Simulation summary

Be3ZnSeTe3 (space group Pm) by HSE06 → V/N 22.6 Å3/atom
CoO (space group Cmc21) by HSE06 (remark: doubtful: it relaxed to a cell whose proportions differ from the given one's by over 8%) → V/N 11.9 Å3/atom; vs experiment: CoO (Fm-3m): volume = 9.71 Å³/atom (diffraction)
tetragonal TaPt (space group P4/nmm), -3% biaxial strain in the (100) plane by MS-B86bl → V/N 16.2 Å3/atom
wolframite-type scandium niobate by AM05 → V/N 11.7 Å3/atom